DFT results

RbAuS2O8 (P-1) | hybrid DFT (HSE06) | average volume per atom 15.6 Å^3/atom [observed: volume 14.54 Å³/atom (diffraction)]
Ca3EuNi4Ge3 (Cmcm) | PBE+U | a 4.191 Å | lattice parameter b 10.57 Å | c 19.87 Å